Computed values

monoclinic BiSbSnTe4 in #12 by vdW-DF2 (remark: doubtful: the gap is so narrow that the bands may be inverted) → CBM effective mass 0.11 m_0
(001) monoclinic Cu4Ni surface in #12, 16.3 Å film by GGA-PBE → N(E) within ~0.2 eV of E_F 0.473 states/eV per atom
Ga4N3Cl3 in Cm by GLLB-SC → CBM effective mass 0.32 m_0
BN in P-6m2 by HSE06@PBE → computed largest gap near E_F 5.647 eV, computed energy gap between occupied and unoccupied states 5.647 eV [measured: optical gap = 6.04 eV (deep-UV cryogenic micro-photoluminescence of the exciton)]
(111) cubic Cd3Pd surface in #221, 7.2 Å film by GGA-PBE (remark: doubtful) → N(E) within ~0.2 eV of E_F 0.443 states/eV per atom
(010) orthorhombic ordered Ga0.5Al0.5As surface in #26, 20.8 Å film by GGA-PBEsol → electron affinity (EA) 3.98 eV
(10-10) 211 MAX phase vanadium aluminium carbide surface, 12.6 Å film by GGA-PBE → surface energy 3.02 J m⁻²
monoclinic CGeSi10 in #8 by DFT-LDA → formation enthalpy 0.10 eV per atom
4H-stannic sulfide, 2D sheet, 3 layers by DFT-LDA (remark: doubtful) → electron affinity (EA) 5.56 eV [measured: SnS2 (P-3m1): electron affinity = 4.16 eV (single crystal, 300 K, slight surface contamination, possible band bending, XPS and IPES)]
monoclinic N3Ti2Zr in #12 by DFT-LDA → N(E) within ~0.4 eV of E_F 0.394 states/eV per atom
SSeW, 2D sheet by r²SCAN (remark: doubtful) → electron affinity (EA) 4.00 eV
trigonal C3Hf2Ti in #164, neutral carbon vacancy (next to 6 Hf), 24-atom cell by r²SCAN → average outward displacement of the defect's nearest neighbors 0.065 Å, displacement d_max of the most displaced host atom 0.067 Å
orthorhombic CoFe3NiPd in #38, platinum-for-palladium substitution, 25% Pt by GGA-PBE → N(E) within ~0.4 eV of E_F 0.934 states/eV per atom, spin polarisation near the Fermi level -52.05 %, net spin magnetization integrated over the cell 42.44 Bohr magnetons, largest atomic spin magnetic moment 2.846 Bohr magnetons
trigonal InS2Ta in #156 by rSCAN → N(E) within ~0.4 eV of E_F 0.363 states/eV per atom
rhombohedral Co3S2Sn2 in #166, indium-for-tin substitution (8-fold site), 1 in 8 by GGA-PBEsol → N(E) within ~0.4 eV of E_F 0.541 states/eV per atom, spin polarisation near the Fermi level 12.11 %, net spin magnetization integrated over the cell 2.773 Bohr magnetons, largest atomic spin magnetic moment 0.248 Bohr magnetons
(10-11) trigonal Ge2Sn surface in #164, 10.5 Å film, hydrogen-capped by r²SCAN → N(E) within ~0.2 eV of E_F 0.037 states/eV per atom